Computed values

According to DFT-PBEsol, RuIn$_{3}$ in P4$_{2}$/mnm has a volume of 22 Å³ per atom. According to rVV10, YCd$_{4}$O(BO$_{3}$)$_{3}$ in Cm has a volume of 12 Å³ per atom. When it is measured, the volume is 11.94 Å³/atom (293 K, diffraction). At the LAK level, K2Mn(SO4)2·2H2O in P-1 shows a volume of 12 Å³ per atom. In experiments on K2Mn(SO4)2·2H2O (P-1), the volume is 11.94 Å³/atom (diffraction). According to optB86b-vdW, RuSe$_{2}$ (ruthenium diselenide) in Pa$\bar{3}$ has a volume of 18 Å³ per atom. In experiments on it, the volume is 17.41 Å³/atom (diffraction). According to AM05, monoclinic TaNi$_{3}$ has a volume of 12 Å³ per atom. Experimentally, TaNi3 (Pmmn) has a volume of 12.34 Å³/atom (diffraction). According to r2SCANh, zircon-type europium(III) vanadate has a volume of 14 Å³ per atom. At the r2SCAN+D4 level, Nb2CAs MAX phase in P63/mmc shows a volume of 14 Å³ per atom. According to AM05, B2 rhodium aluminide has a volume of 13 Å³ per atom. At the vdW-DF3-opt2 level, DyAs (dysprosium monoarsenide) in Fm$\bar{3}$m shows a volume of 24 Å³ per atom. Experiment gives it a volume of 24.14 Å³/atom (diffraction). According to r2SCAN+rVV10, B1 yttrium monoantimonide has a volume of 30 Å³ per atom. Measurements on it find a volume of 29.28 Å³/atom (diffraction). According to BLYP, tetragonal Na3SbS4 in P-421c has a volume of 28 Å³ per atom. Experimentally, it has a volume of 23.39 Å³/atom (diffraction). At the HSE06+D3 level, TiBr$_{2}$ (titanium(II) bromide) in P$\bar{3}$m1 shows a volume of 25 Å³ per atom. According to DFT-HSE06, Cs$_{2}$CO$_{3}$ (dicesium carbonate) in P2$_{1}$/c has a volume of 22 Å³ per atom. Measurements on it find a volume of 21.21 Å³/atom (diffraction). At the MS2 level, zircon dysprosium orthovanadate shows a volume of 13 Å³ per atom. As measured, DyVO4 (I41/amd) has a volume of 13.34 Å³/atom (diffraction). According to optB88-vdW, K$_{2}$Si$_{2}$O$_{5}$ (dipotassium disilicate) in Cc has a volume of 15 Å³ per atom. As measured, it has a volume of 15.15 Å³/atom (150 K, diffraction). At the rVV10 level, CsPbI2Br in Pnma shows a volume of 45 Å³ per atom. In the lab, CsPbI2Br (P21/m) shows a volume of 48.16 Å³/atom (295 K, diffraction).